First-principles data

[CHGNet 0.3.0 (machine-learned potential)] CSi2 [P3m1, trigonal]: elastic stiffness coefficient c11 = 180.8 GPa, elastic stiffness coefficient c12 = 108.7 GPa, elastic stiffness coefficient c13 = 100.9 GPa, elastic stiffness coefficient c33 = 291.1 GPa, elastic stiffness coefficient c44 = -0.33 GPa
[PBEsol] InAl3N4 [P3m1, trigonal], -2.4% uniaxial strain along [0001] (remark: without LO-TO splitting): highest optical phonon frequency at Γ = 820 cm-1
[PBEsol] cubic CsPbBr3 [Pm-3m], +1.5% biaxial strain in the (001) plane, other dimensions held: directionally averaged hole effective mass (harmonic mean) = 0.128 m0 [measured: unstrained CsPbBr3 (Pnma): hole mass = 0.26 m_e (angle-resolved photoelectron spectroscopy)]
[HSE06] GaScN2 [P3m1], on the lattice of GaAlN2: theoretical E_gap = 4.39 eV
[r²SCAN] TaNbVC2 [R3m, rhombohedral], +1.5% uniaxial strain along [0001]: volume per atom = 12.0 Å3/atom
[PBEsol] CoAg [P-6m2] (remark: without LO-TO splitting): highest optical phonon frequency at Γ = 230 cm-1
[GFN1-xTB (tight binding)] B6N5As [Cm, monoclinic]: B0 = 299 GPa
[PET-OMat-S (machine-learned potential)] KLiSnN2 [P-4m2] (remark: without LO-TO splitting): highest optical phonon frequency at Γ = 525 cm-1
[PBEsol] Na2MgSe2 [Ibam, orthorhombic], +2.4% uniaxial strain along [001]: volume per atom = 25.4 Å3/atom
[r²SCAN] B3PAsSb [P3m1, trigonal]: directionally averaged hole effective mass (harmonic mean) = 0.252 m0
[PBEsol] La2TiScO6 [P4/mmm, tetragonal]: electronic density of states near the Fermi level (within about 0.2 eV) = 0.429 states/eV per atom
[PBE] HfZr4O10 [I4/m]: Hill-averaged shear modulus GH = 105.2 GPa, isotropic Young's modulus in the Voigt–Reuss–Hill (VRH) scheme = 275.0 GPa, elastic stiffness coefficient c11 = 470.6 GPa, elastic stiffness coefficient c12 = 149.8 GPa, elastic stiffness coefficient c13 = 94.54 GPa